Computed values

alpha-cristobalite SiO2 (P41212) was studied in LAK, where its E_onset (α = 10 μm⁻¹) equals 8.228 eV, its reflectivity R(λ = 589 nm) equals 3.759 %, its n at 589 nm equals 1.481, its extinction coefficient κ (λ = 589 nm) equals 0.000, its n at 193 nm equals 1.602 and its extinction coefficient κ (λ = 193 nm) equals 0.001. As measured, it has a refractive index of 1.49 (cristobalite, at 589 nm, average index). Mg3SnSSe3 (Cm) was studied in PBEsol, where its E_onset (α = 10 μm⁻¹) equals 2.042 eV, its reflectivity R(λ = 589 nm) equals 40.66 %, its n at 589 nm equals 4.410, its extinction coefficient κ (λ = 589 nm) equals 0.677, its n at 193 nm equals 1.988 and its extinction coefficient κ (λ = 193 nm) equals 2.143. Within EV93, SrAg2GeS4 (I222) is found to have an E_onset (α = 10 μm⁻¹) of 2.852 eV, a reflectivity R(λ = 589 nm) of 21.54 %, a n at 589 nm of 2.732, an extinction coefficient κ (λ = 589 nm) of 0.012, a n at 193 nm of 2.210 and an extinction coefficient κ (λ = 193 nm) of 1.681. InGaO3 (P6_1) was studied in HSEsol, where its E_onset (α = 10 μm⁻¹) equals 4.482 eV, its reflectivity R(λ = 589 nm) equals 7.716 %, its n at 589 nm equals 1.769, its extinction coefficient κ (λ = 589 nm) equals 0.000, its n at 193 nm equals 1.813 and its extinction coefficient κ (λ = 193 nm) equals 0.493. In3GaAl2P6 (C222) was studied in HSE06, where its E_onset (α = 10 μm⁻¹) equals 3.227 eV, its reflectivity R(λ = 589 nm) equals 25.95 %, its n at 589 nm equals 3.077, its extinction coefficient κ (λ = 589 nm) equals 0.001, its n at 193 nm equals 2.167 and its extinction coefficient κ (λ = 193 nm) equals 2.592. Within PBEsol, Sr8SnPbO12 (R-3) is found to have an E_onset (α = 10 μm⁻¹) of 3.119 eV, a reflectivity R(λ = 589 nm) of 14.42 %, a n at 589 nm of 2.225, an extinction coefficient κ (λ = 589 nm) of 0.000, a n at 193 nm of 2.311 and an extinction coefficient κ (λ = 193 nm) of 0.776. Within r2SCAN, chalcopyrite zinc silicon arsenide is found to have an E_onset (α = 10 μm⁻¹) of 2.356 eV, a reflectivity R(λ = 589 nm) of 37.15 %, a n at 589 nm of 4.121, an extinction coefficient κ (λ = 589 nm) of 0.070, a n at 193 nm of 1.526 and an extinction coefficient κ (λ = 193 nm) of 2.613. In experiments on ZnSiAs2 (I-42d), the refractive index is 3.1 (experimental value quoted from a compilation). Within PBEsol, Lu3ScIn2F14 (Imm2) is found to have an E_onset (α = 10 μm⁻¹) of 4.521 eV, a reflectivity R(λ = 589 nm) of 7.706 %, a n at 589 nm of 1.769, an extinction coefficient κ (λ = 589 nm) of 0.000, a n at 193 nm of 1.514 and an extinction coefficient κ (λ = 193 nm) of 0.316. Sb4SeTe5 (P2/m) was studied in HSE06+D3, where its E_onset (α = 10 μm⁻¹) equals 1.146 eV, its reflectivity R(λ = 589 nm) equals 61.28 %, its n at 589 nm equals 5.635, its extinction coefficient κ (λ = 589 nm) equals 3.767, its n at 193 nm equals 1.006 and its extinction coefficient κ (λ = 193 nm) equals 1.438. Ag3TeSe3F (R3m) was studied in M06-HF, where its E_onset (α = 10 μm⁻¹) equals 7.004 eV, its reflectivity R(λ = 589 nm) equals 10.90 %, its n at 589 nm equals 1.986, its extinction coefficient κ (λ = 589 nm) equals 0.000, its n at 193 nm equals 2.521 and its extinction coefficient κ (λ = 193 nm) equals 0.000. Yb6O6SeS2 (P-31m) was studied in r2SCAN, where its E_onset (α = 10 μm⁻¹) equals 4.871 eV, its reflectivity R(λ = 589 nm) equals 15.48 %, its n at 589 nm equals 2.297, its extinction coefficient κ (λ = 589 nm) equals 0.000, its n at 193 nm equals 2.865 and its extinction coefficient κ (λ = 193 nm) equals 0.885. Ca2Sb2O2Se3 (C2/m) was studied in r2SCAN, where its E_onset (α = 10 μm⁻¹) equals 1.519 eV, its reflectivity R(λ = 589 nm) equals 44.58 %, its n at 589 nm equals 4.081, its extinction coefficient κ (λ = 589 nm) equals 1.907, its n at 193 nm equals 1.831 and its extinction coefficient κ (λ = 193 nm) equals 1.592.